EAM (force field) run on Fe3Co3PtNi5 [Pm] finished: volume per atom = 11 Å3/atom
PBEsol run on CdCl2, sheet, +2% uniaxial strain in its plane, at right angles to a shortest lattice vector (remark: without LO-TO splitting) finished: highest Γ-point phonon frequency = 231 1/cm
PBE+D3(BJ) run on tetradymite-type Sb2SeTe2 [R-3m], +3% [11-20] uniaxial strain (remark: without LO-TO splitting) finished: highest Γ-point phonon frequency = 176 1/cm [experiment: unstrained Sb2SeTe2 (rhombohedral tetradymite-type, R-3m): highest zone-centre phonon = 168 cm⁻¹ (300 K, polarised micro-Raman)]
rev-vdW-DF2 run on Co2IrSi6 [P-3m1], at p = 5 GPa finished: density of states N(E) averaged over approximately E_F ± 0.2 eV = 0.335 states/eV per atom